Computed values

compound	symmetry	system	method	remark	result	observed
TaMoS2Se2	P3m1, No. 156	-1.5% equibiaxial strain in (0001)	PBE+D3(BJ)	-	ε_zz (z normal to the (0001) plane) 0.531 %	-
TiTaRu2	Fm-3m, No. 225	-	DFT-LDA	-	average v_F 3.603 10⁵ m/s	-
cubic BaRuO3	-	external pressure of 6 GPa	DFT (PBEsol)	-	density of electronic states g(E) within roughly 0.2 eV on either side of the Fermi level 0.710 states/eV per atom; spin polarisation near the Fermi level 2.52 %; maximum local spin moment 0.532 μ_B	-
Be3Mn5Co4O16	C2, No. 5	-	PBE+U	-	maximum local spin moment 4.550 μ_B	-
YScAl2O6	I-42m, No. 121	-	DFT (PBE)	-	calculated density 4.734 g/cm^3; average nearest-neighbor distance 1.953 angstrom; cell parameter a 5.206 angstrom; unit cell dimension c 7.348 angstrom	-
Pd	Fm-3m	at 7.5 GPa	DFT (PBEsol)	-	average volume per atom 14.0 Å³ per atom	Pd (Fm-3m) at ambient pressure: volume 14.71 Å³/atom (diffraction)
Li2NbBiO6	R3	-	DFT (PBE)	without LO-TO splitting	maximum zone-center phonon frequency (no LO-TO splitting) 701 1/cm	-
Sc2Pb2CP2	P-6m2, No. 187	-	rVV10	-	DOS at E_F 0.356 states/eV per atom	-
HfVSe2Te2	-	ultrathin sheet, ε_xx = +2%, other strain components zero, x ∥ shortest lattice vector	DFT (PBE)	-	average nearest-neighbor distance 2.643 angstrom; height difference Δz between the highest and lowest atoms 3.384 angstrom; minimum first-shell distance around Hf 2.615 angstrom; d_max from Hf to its first coordination shell 2.918 angstrom	-
high quartz (SiO2)	-	-1% equibiaxial strain in (11-20)	DFT (PBE)	-	average volume per atom 14.1 Å³ per atom	unstrained SiO2 (P6222): volume 13.23 Å³/atom (diffraction)
Bi2S3	-	ultrathin sheet	HSE06@PBE	-	computed VBM–CBM gap 1.68 eV	-
HfZr2N3	P63/mmc, No. 194	-	DFT (PBEsol)	-	ΔH_f -1.93 eV per atom	-
BaSrTi2O6	R3m	-	MACE-MPA-0+D3(BJ) (machine-learned potential)	-	ΔH_f -3.35 eV per atom	-
Zn5S3SeTe	Imm2, No. 44	-0.5% equibiaxial strain in (001)	r2SCAN meta-GGA	-	cell parameter a 3.947 angstrom; unit cell dimension b 3.949 angstrom; unit cell dimension c 27.88 angstrom; calculated density 4.812 g/cm^3; average nearest-neighbor distance 2.397 angstrom; minimum first-shell distance around S 2.355 angstrom	-
BiAlO3	R3m, No. 160	+1% equibiaxial strain in (0001)	revPBE	-	conduction-band effective mass 0.32 mₑ	-
HfO2	Pca21	+1% uniaxial strain along [100]	MACE-MPA-0 (machine-learned potential)	-	average volume per atom 11.3 Å³ per atom	unstrained HfO2 (P21/c): volume 11.53 Å³/atom (diffraction)
In3AlN4	P3m1, No. 156	-	DFT (PBE)	-	cell parameter a 3.462 angstrom; unit cell dimension c 11.31 angstrom; calculated density 6.044 g/cm^3; average nearest-neighbor distance 2.070 angstrom	-
Li2In3Sn2Pb	Pmmm, No. 47	+0.75% equibiaxial strain in (001)	DFT (PBE)	-	d_max from Pb to its first coordination shell 3.350 angstrom; ε_zz (z normal to the (001) plane) -1.132 %	-
ZrN	P63/mmc, No. 194	+0.5% axial strain in the [0001] direction	r2SCAN meta-GGA	-	average strain perpendicular to the loading direction -0.089 %	-
W3Ta3PtAg	Pmmm, No. 47	-	r2SCAN meta-GGA	-	cell parameter a 3.433 angstrom; unit cell dimension b 4.417 angstrom; unit cell dimension c 8.761 angstrom; calculated density 17.47 g/cm^3; average nearest-neighbor distance 2.772 angstrom; minimum first-shell distance around Pt 2.784 angstrom	-
SrRu2Mn2O9	Cmcm, No. 63	-	PBE+U	-	computed E_g sampled on the k-grid (possibly larger than the full-zone gap, set to 0 when less than 0.1 eV) 0.00 eV	-
CdBe3SSe3	R3m, No. 160	-	HSE06@PBE	-	computed minimum direct band gap 3.458 eV	-
FeTe	F-43m, No. 216	-	HSE06 hybrid DFT	not the ground state	maximum local spin moment 3.251 μ_B	FeTe (P4/nmm): ordered moment 2 μB (for Fe, approximate value, slight excess Fe, neutron diffraction)
SiAl2	P-3m1, No. 164	-	DFT (PBE)	-	calculated density 2.896 g/cm^3; average nearest-neighbor distance 2.748 angstrom; cell parameter a 2.846 angstrom; unit cell dimension c 6.706 angstrom; average Si-site bond length (12 nearest neighbors) 2.797 angstrom	-